1. ordered MgS0.25Se0.25Te0.5 (P3m1): MACE-MPA-0 (machine-learned potential) (remark: without LO-TO splitting) highest-frequency Γ mode without LO–TO splitting 349 1/cm
2. tetragonal hafnium oxide: PET-MAD-S 1.6+D3(BJ) (machine-learned potential) (remark: without LO-TO splitting) highest-frequency Γ mode without LO–TO splitting 690 1/cm [expt.: HfO2 (P21/c): highest zone-centre phonon 773 cm⁻¹ (Raman scattering)]
3. CsCl-type LaHg: PBEsol (remark: without LO-TO splitting) highest-frequency Γ mode without LO–TO splitting 81 1/cm
4. CoAgSn2 intermetallic (P-3m1): PBE (remark: without LO-TO splitting) highest-frequency Γ mode without LO–TO splitting 201 1/cm